In the lab, InP (F-43m) shows a Poisson's ratio of 0.292 (isotropic average of measured elastic constants), a microindentation hardness of 4.1 GPa and a longitudinal speed of sound of 5.16 km/s. In the lab, InP (zincblende, F-43m) shows a transverse speed of sound of 3.103 km/s (300 K, one of two shear modes).
Q: What does DFT (PBEsol) give for WZ indium(III) phosphide?
A: The elastic modulus C33 is 130.0 GPa, the elastic modulus C44 is 26.43 GPa, the isotropic Poisson ratio (VRH) is 0.294, the Vickers hardness (empirical model) is 4.818 GPa, the vL (polycrystal) is 4.785 km/s and the polycrystalline shear wave velocity is 2.586 km/s.

Q: What does DFT (r2SCAN) give for β-copper(I) gallium oxide?
A: The largest O–ligand distance in the first coordination shell is 2.216 angstrom.

Task: estimate the DFT (PBEsol) result for Cr2ZrS4 (space group C2/m) (no spin).
Answer: cell volume per atom 15.6 Å³/atom

Q: What does DFT-LDA give for rhombohedral Hf1 I2 Se1 (space group R3m) (remark: doubtful: it relaxed to a cell whose proportions differ from the given one's by over 8%; without LO-TO splitting)?
A: The highest phonon wavenumber at q = 0 (without LO–TO splitting) is 291 cm^-1.

Task: estimate the EV93 result for hexagonal B1 C1 Fe2 (space group P-6m2).
Answer: density of states within about 0.4 eV of the Fermi energy 0.542 states/eV per atom, spin polarization P close to the Fermi level 4.76 % and largest local spin magnetic moment μ_spin 0.460 Bohr magnetons

Q: What does DFT (PBEsol) give for monoclinic Mg1 S4 W1 (space group P2/c)?
A: The formation enthalpy is -0.65 eV atom⁻¹.

Task: estimate the DFT (r2SCAN) result for Ta6Pt7 (space group R-3m).
Answer: cell volume per atom 16.6 Å³/atom

Q: What does DFT (PBEsol) give for TaAlCo3Cu (space group R3m)?
A: The net magnetic moment μ is 0.24 Bohr magnetons per atom.

Q: What does DFT (r2SCAN) give for tetragonal Rh4 Sn1 Zn3 (space group I4/mmm)?
A: The cell volume per atom is 14.1 Å³/atom.

Task: estimate the OFR2 result for orthorhombic Au4 Bi1 Hf4 Sb3 (space group Fmm2).
Answer: density of states within about 0.4 eV of the Fermi energy 0.482 states/eV per atom

Q: What does DFT (r2SCAN) give for NaLiMoO4 (space group I-4)?
A: The cell volume per atom is 15.9 Å³/atom.

Task: estimate the optB88-vdW result for tetragonal P1 Si1 Te2 Ti2 (space group P-4m2).
Answer: formation enthalpy -0.70 eV atom⁻¹

Task: estimate the AM05 result for TaPt5 (space group P-62m) (remark: doubtful: it includes the strain energy of another functional's geometry).
Answer: formation enthalpy -0.48 eV atom⁻¹

Task: estimate the TM result for BaMg6Cu2Au2 (space group Amm2).
Answer: density of states within about 0.4 eV of the Fermi energy 0.537 states/eV per atom

Task: estimate the DFT-LDA result for trigonal ordered ReS0.5Se1.5 (space group P3m1) (remark: doubtful: it relaxed to a cell whose proportions differ from the given one's by over 8%).
Answer: density of states within about 0.2 eV of the Fermi energy 0.677 states/eV per atom

Q: What does DFT (PBEsol) give for trigonal Co1 Cr1 Cu2 O4 (space group P-3m1) (uud state)?
A: The net magnetic moment μ is 0.12 Bohr magnetons per atom.